Simulation summary

At the r2SCAN level, a nanosheet of WSSe (uniaxial Δa/a0 = +1.5% at fixed transverse dimensions, with a the shortest lattice vector) (remark: doubtful) shows an electron affinity (EA) of 3.43 eV. According to PET-OMAD-S+D3(BJ) (machine-learned potential), zinc-blende ZnSe (F-43m) has an atomic volume of 21.7 Å^3/atom. When it is measured, the volume is 22.55 Å³/atom (diffraction). At the PET-OMAD-S (machine-learned potential) level, orthorhombic ordered PtGe0.5Si0.5 (Pmc21, orthorhombic) (shear strain of +4.5% between the [100] and [001] directions) shows a total energy per atom referenced to zero strain of 4.738 meV atom⁻¹ and a shearing stress of 2.172 GPa. According to r2SCAN, trigonal AgCuIn2 (P3m1, trigonal) (remark: doubtful: it includes the strain energy of another functional's geometry) has a formation energy per atom of 0.15 eV atom⁻¹.